Simulation summary

The (101) surface of Lu2BiO2 (I4/mmm) (10.9 Å film) was studied in DFT-r2SCAN, where its average nearest-neighbor distance equals 2.351 Å, its film thickness (nucleus to nucleus) equals 9.645 Å and its minimum distance between any two atoms equals 2.056 Å.

Within DFT-PBEsol, the neutral Al_Cu defect (next to 6 Al and 4 Cu) in monoclinic ZrCu5Al7 (C2) (26-atom cell) is found to have a DOS within ~0.4 eV of EF of 0.280 states/eV per atom.

Within HSE06+D3(BJ), orthorhombic CuBi (Pmma) is found to have a DOS within ~0.2 eV of EF of 0.264 states/eV per atom.

Within DFT-PBEsol, NaMgLaTeO6 (P21/m) is found to have a unit cell dimension a of 5.569 Å, a unit-cell parameter b of 5.535 Å and a lattice constant c of 7.850 Å.

monoclinic Pt2FeNi2Si2 (C2/m) was studied in AM05 (remark: doubtful: it includes the strain energy of another functional's geometry), where its E_form equals -0.50 eV atom⁻¹.

The neutral H_i defect in tetragonal Ti3Mo2Pt (P4/mmm) (24-atom cell) was studied in DFT-PBEsol, where its DOS within ~0.4 eV of EF equals 0.883 states/eV per atom.

Within DFT (LDA), a neutral N interstitial in HgZnC4N4Se4 (P1) (28-atom cell) is found to have a calculated occupied-unoccupied gap of 0.507 eV.

The Pd_Ca defect (site 1 of 2) in monoclinic Ca3V2O8 (C2/m) (1 in 12) was studied in DFT-HSE06, where its unit cell dimension a equals 10.03 Å, its unit-cell parameter b equals 5.522 Å, its lattice constant c equals 6.673 Å and its change in average atomic volume equals -0.412 %.

Within HISS, the (11-20) surface of trigonal AcScTeO6 (P312) (10.7 Å film) is found to have a calculated energy band gap of 4.95 eV.

Within PET-OMat-S (machine-learned potential), a neutral Ga-on-Fe antisite in CrFe2GaC (P4/mmm) (30-atom cell, from the pure elements) is found to have a ΔEf of 1.78 eV.

Within MACE-MPA-0+D3(BJ) (machine-learned potential), the Ge_Bi defect (site 3 of 3) in monoclinic Bi3InTe6 (Cm) (1 in 9) (remark: doubtful) is found to have a substitution energy of 0.41 eV.

Within DFT (LDA), the Ga_Hg defect (site 2 of 2) in tetragonal Hg2SiS4 (I-4) (1 in 10) (remark: doubtful: it includes the strain energy of another functional's geometry) is found to have a substitution energy of 0.07 eV.

Within DFT-HSE06, trigonal AlB2P2Sb (P3m1) is found to have a K0 of 112 GPa.

The (10-10) surface of Cd5ZnSe6 (P31m) (6.4 Å film) was studied in DFT-PBEsol, where its calculated energy band gap equals 1.75 eV.

The (001) surface of orthorhombic Ti5MoMn6 (Immm) (12.5 Å film) was studied in DFT-r2SCAN (remark: doubtful), where its magnetic moment equals 0.54 μB/atom.

Within r²SCAN+SOC, monoclinic Ba2Mg2ScBi4 (C2/m) is found to have a DOS within ~0.2 eV of EF of 0.230 states/eV per atom.

Within DFT-HSE06, tetragonal UNI (P4/nmm) is found to have a magnetic moment of 0.67 μB/atom.

tetragonal Ba2Au6SiGe (P4mm) was studied in AM05, where its calculated energy band gap equals 0.00 eV.

Within DFT-PBEsol, monoclinic Ni3MoAl2B4 (Cm) is found to have a calculated energy band gap of 0.00 eV.

Within DFT-PBEsol, monoclinic Y2Pd3AuZn10 (Cm) is found to have an E_form of -0.40 eV atom⁻¹.

Within DFT-r2SCAN, trigonal Sc6Sn2Ge (P31m) is found to have a DOS within ~0.4 eV of EF of 1.164 states/eV per atom.

Ge substituting for C (site 1 of 2) in Si6C (R3m) (1 in 8) was studied in AM05 (remark: doubtful: it includes the strain energy of another functional's geometry), where its substitution energy equals -2.00 eV.

Within DFT-HSE06, Al4P2BiAs (I-4) is found to have a calculated energy band gap of 1.53 eV.

In experiments on GeS0.25Se0.75 (alloy, Pnma), the band gap is 1.27 eV (nanostructure, diffuse reflectance). Within rVV10, the neutral V_Se defect (site 1 of 3) in monoclinic Ge4SSe3 (P21/m) (32-atom cell) is found to have a calculated widest gap in the density of states around EF of 0.463 eV and a calculated occupied-unoccupied gap of 0.463 eV.

Within PET-OMat-S (machine-learned potential), the (100) surface of tetragonal BaMg2As2 (I4/mmm) (12.9 Å film) is found to have an E_surf of 0.77 J/m2.

Within PET-OMat-S (machine-learned potential), hexagonal Zr6RuTeSe (P-6) is found to have an average volume per atom of 20.9 Å³ per atom.

The Cl_F defect (site 1 of 2) in CaIrO3-type NaCoF3 (1 in 18) was studied in r²SCAN+rVV10 (remark: doubtful: the cell isn't fully relaxed), where its substitution energy equals 2.72 eV.

A neutral B interstitial in ScPtZn (Cmcm) (36-atom cell, from the pure elements) was studied in MACE-MPA-0 (machine-learned potential), where its ΔEf equals 1.34 eV.

Within HSE06+D3(BJ), a sheet of tetragonal Hf3Te2 (I4/mmm) (3 layers) is found to have a DOS within ~0.2 eV of EF of 0.290 states/eV per atom.

orthorhombic KPbF2Br (Cmcm) was studied in N12-SX, where its calculated energy band gap equals 5.23 eV.

Within WC, tetragonal Ca2LaIn9 (P4/mmm) is found to have a DOS within ~0.4 eV of EF of 0.506 states/eV per atom.

Experiment gives TiO2 (Pbca) a band gap of 3.2 eV (brookite, approximate). brookite (TiO2) was studied in DFT-HSE06, where its calculated energy band gap equals 3.86 eV.